First-principles data

At the r2SCAN meta-GGA level, Ge2Pt2Sr (I4/mmm) shows a V/N of 20.1 Å3/atom.
According to HSE06 hybrid DFT, AsNaSZr (R3m) has a V/N of 21.8 Å3/atom.
According to r²SCAN+U, K2MnCrO4 (I-4) has a V/N of 15.8 Å3/atom.
According to r2SCAN meta-GGA, GaSe2Tl (I4/mcm) has a V/N of 26.7 Å3/atom. Experimentally, GaSe2Tl (I4/mcm) has a volume of 26.01 Å³/atom (diffraction).
According to r2SCAN meta-GGA, Cs3Pd6Se8 (Amm2) has a V/N of 30.9 Å3/atom.
At the r2SCAN meta-GGA level, kagome FeSn shows a V/N of 18.4 Å3/atom. In experiments on FeSn (P6/mmm), the volume is 18.15 Å³/atom (diffraction).
According to r²SCAN+U, F12K2Mn3 (R-3m) has a V/N of 14.2 Å3/atom.
At the r2SCAN meta-GGA level, B4Re2ScW3 (Pmmm) shows a V/N of 11.5 Å3/atom.
At the r2SCAN meta-GGA level, Rb2Mn2Co2H13 (Cm) shows a V/N of 9.5 Å3/atom.
At the r2SCAN meta-GGA level, ReOs6 (Pnma) shows a V/N of 14.1 Å3/atom.
At the r2SCAN meta-GGA level, half-Heusler LuNiSb (F-43m) shows a V/N of 20.1 Å3/atom. Experiment gives it a volume of 20.04 Å³/atom (diffraction).
At the r2SCAN meta-GGA level, CuO6RuSr2 (Cm) shows a V/N of 11.9 Å3/atom.
At the r2SCAN meta-GGA level, Cr2F7 (P-1) shows a V/N of 11.4 Å3/atom.
According to DFT (PBE), CsCl-type CaPd (Pm-3m) has a V/N of 22.1 Å3/atom.
According to DFT (PBE), Ba2HfO6Pa (Fm-3m) has a V/N of 16.5 Å3/atom.
According to r2SCAN meta-GGA, Cs2F6KY (P2_1/c) has a V/N of 21.0 Å3/atom. In experiments on Cs2F6KY (Fm-3m), the volume is 21.06 Å³/atom (diffraction).